Computed values

r2SCAN+rVV10 run on ScIrS₃ [#14] finished: volume = 18 Å³ per atom
r2SCAN run on Ba5Zr2P3 [P2/m] finished: volume = 42 Å³ per atom
r2SCAN run on Nb₂Si₂SbTe [#99] finished: volume = 19 Å³ per atom
r2SCAN+U run on SrLa₂Cu₃O₇ [#55] finished: volume = 13 Å³ per atom
r2SCAN run on CaZr₅C₃ [#13] finished: volume = 19 Å³ per atom
r2SCAN run on K₂O [#194] finished: volume = 19 Å³ per atom; vs experiment: K2O (Fm-3m): volume 22.22 Å³/atom (diffraction)
r2SCAN run on TiNiSn [#186] finished: volume = 17 Å³ per atom; vs experiment: TiNiSn (F-43m): volume 17.47 Å³/atom (diffraction)
r2SCAN+U run on CoFe3In4O12 [P21/m] finished: volume = 12 Å³ per atom
r2SCAN+rVV10 run on CuPtS₂ [#58] finished: volume = 17 Å³ per atom
r2SCAN run on Th₂BeSi [#160], non-spin-polarized finished: volume = 24 Å³ per atom
r2SCAN run on MgHfAl [#59] finished: volume = 19 Å³ per atom
r2SCAN+rVV10 run on Cd₂Sn₇ [#215] finished: volume = 33 Å³ per atom